Computed values

r2SCAN meta-GGA predicts that monoclinic lithium platinate (Li₂PtO₃) (space group C2/m, no. 12) has a lattice constant a of 5.194 Å, a lattice constant b of 8.987 Å, a lattice constant c of 5.071 Å, a density of 7.673 g/cm³, a mean distance to the nearest neighbour of 2.055 Å and a β of the conventional cell of 110.0 °. Experiment gives Li2PtO3 (C2/m) a = 5.184 Å (on the paper's own axes). GFN1-xTB (tight binding) predicts that orthorhombic CGe₈Si (space group Imm2, no. 44) (-3.6% biaxial strain parallel to (001), zero out-of-plane strain) has a density of states within about 0.2 eV of the Fermi level of 0.086 states/eV per atom, an energy relative to the unstrained cell of 37.13 meV/atom and a mean in-plane stress, positive in tension of -8.183 GPa. PET-OMAD-S (machine-learned potential) predicts that HfZr3Cu2 (space group P4mm) has an energy of formation of -0.14 eV per atom. r2SCAN meta-GGA gives hexagonal AlNTiV (space group P6̄m2, no. 187) a resistivity at 300 K of 44.5 μΩ cm.